Simulation summary

| compound | space group | case | functional | remark | result | experiment |
|---|---|---|---|---|---|---|
| K2CaSn2S4 | C2/m | neutral S vacancy (5-fold site), 27-atom cell | mBEEF | - | calculated widest gap near the Fermi level 1.386 eV; calculated gap between filled and empty levels 1.386 eV | - |
| Cd2ZnSeTe2 | P3m1 | selenium-site antimony (Sb_Se) (next to 3 Cd and 1 Zn), 1 of 6 replaced | GGA-PBEsol | doubtful: the moment doesn't fit the electron count, so bands are partly filled on this k-mesh | calculated widest gap near the Fermi level 0.402 eV; calculated gap between filled and empty levels 0.000 eV | - |
| LiCu3TiTe4 | P-43m | - | LDA | - | calculated widest gap near the Fermi level 0.963 eV; calculated gap between filled and empty levels 0.963 eV | band gap = 1.34 eV (powder, diffuse reflectance) |
| Ho2CN2O2 | P-3m1 | - | r²SCAN | - | calculated widest gap near the Fermi level 2.341 eV; calculated gap between filled and empty levels 2.341 eV | - |
| As2Se3 | C2/m | arsenic-site iridium (Ir_As) (3-fold site), 1 of 12 replaced | HISS | - | calculated widest gap near the Fermi level 1.242 eV; calculated gap between filled and empty levels 1.242 eV | undoped As2Se3 (amorphous): optical gap = 1.77 eV |
| BiSeBr | - | neutral vacant bismuth site (Va_Bi) in a sheet, 36-site supercell | HSE12s | - | calculated widest gap near the Fermi level 1.263 eV; calculated gap between filled and empty levels 0.879 eV; net spin moment of the cell 3 μB; largest spin moment on one atom 0.544 μB | - |
| Rb2O | R-3m | - | GGA-PBEsol | - | calculated widest gap near the Fermi level 0.322 eV; calculated gap between filled and empty levels 0.322 eV | - |
| CsYZnTe3 | Cmcm | zinc-site nickel (Ni_Zn), 1 of 6 replaced | r²SCAN | - | calculated widest gap near the Fermi level 1.133 eV; calculated gap between filled and empty levels 0.477 eV | - |
| Hf2ZrSn2Se10 | P-3m1 | S substituting for Se (site 5 of 5), 1 in 30 | r2SCAN+rVV10 | - | calculated widest gap near the Fermi level 0.695 eV; calculated gap between filled and empty levels 0.695 eV | - |
| ZrSn3S5Se3 | P3m1 | neutral Se-on-Sn antisite (site 3 of 3), 36-atom cell | HSE06+D3 | - | calculated widest gap near the Fermi level 1.566 eV; calculated gap between filled and empty levels 1.566 eV | - |
| Mg2Cd5HgTe8 | Cm | Sb substituting for Te (site 4 of 6), 6.25% Sb | r²SCAN | doubtful: the moment doesn't fit the electron count, so bands are partly filled on this k-mesh | calculated widest gap near the Fermi level 0.996 eV; calculated gap between filled and empty levels 0.000 eV | - |
| Ni2VPO7 | Cm | nickel-site palladium (Pd_Ni), 1 of 6 replaced | r²SCAN | doubtful: a missing or small moment may come from starting with too little spin, or none | calculated widest gap near the Fermi level 0.923 eV; calculated gap between filled and empty levels 0.923 eV | - |